Computed values

At the PET-OMAD-S+D3(BJ) (machine-learned potential) level, ScBiSb2S3Te3 (Pm) shows a transverse speed of sound in a polycrystal of 1.942 km/s and an elastic Debye temperature of 216.9 K. At the r2SCAN meta-GGA level, the (10-10) surface of CaZnGe (P-62m) (17.9 Å film) shows a work function of 2.77 eV. At the PBEsol+DMFT level, As substituting for Te in HfVS2Te2 (P2/m) (1 in 8) shows a largest lasting moment of a d shell in the paramagnet of 1.383 μB and a largest instantaneous moment of a d shell of 2.152 μB. At the TPSS level, TaRhAl2 (P4/mmm) shows a density of states within about 0.4 eV of the Fermi level of 0.334 states/eV per atom. At the HSE06 hybrid DFT level, Y incorporated on the Sc sublattice in wolframite-type ScNbO₄ (P2/c) (substitution level 1/4) shows a theoretical widest gap near the Fermi level of 5.217 eV and a theoretical gap between filled and empty levels of 5.217 eV. In the lab, undoped ScNbO4 (monoclinic wolframite-type, P2/c) shows a band gap of 4.8 eV (powder, UV-vis diffuse reflectance). According to HSE06 hybrid DFT, S incorporated on the P sublattice (site 2 of 5) in In₅AlP₅Sb (P3m1) (substitution level 1/15) (remark: doubtful) has a substitution energy of 0.51 eV. At the PET-OMat-S (machine-learned potential) level, the (0001) facet of Ta₂W (P3̄m1) (d_slab = 8.5 Å) shows a surface energy of 2.71 J/m². According to HSE06 hybrid DFT, a neutral Ce vacancy in CeCo3B2 (P6/mmm) (36-atom cell, from the pure elements) (remark: doubtful: it includes the strain energy of another functional's geometry) has a formation energy of 3.55 eV. According to r2SCAN meta-GGA, the (001) facet of Sc₂TaNbGe₂ (P4̄m2) (d_slab = 22.1 Å) has a mean distance to the nearest neighbour of 2.793 Å, a distance between the film's outermost nuclei of 19.72 Å and a shortest distance between two atoms of 2.774 Å. According to PBEsol+SOC, a neutral Fe antisite on the Ru site in RuFe₂Al₃ (P4/mmm) (simulation box of 24 atoms) has a density of states within about 0.4 eV of the Fermi level of 0.909 states/eV per atom, a net spin moment of the cell of 11.53 μB, a largest spin moment on one atom of 1.558 μB and a largest orbital moment on one atom, in size of 0.046 μB. According to DFT (PBEsol), Y2Ge2O7 (C2/m) has a formation energy of -2.71 eV per atom. At the rVV10 level, Ca₂MnRe₃O₁₆ (Cm) (remark: doubtful) shows a mean electron effective mass of 7.48 electron masses.